DFT results

1. TiCu3LiS4 (space group P-43m, #215): revPBE ΔHf -0.81 eV atom⁻¹
2. titanium tin carbide MAX phase: HSE06 polycrystalline shear modulus G 103 GPa, Young's modulus (isotropic average) 251 GPa, ν_iso 0.218, C11 291 GPa, C12 93.6 GPa, C13 69.8 GPa; vs experiment: shear modulus = 83.9 GPa, Young's modulus = 207.4 GPa, Poisson's ratio = 0.24